As measured, CrF2 (P21/c) has a volume of 12.96 Å³/atom (diffraction). chromium(II) fluoride (space group P2_1/c, monoclinic) was studied in vdW-DF-cx, where its volume per atom equals 13.2 Å3/atom.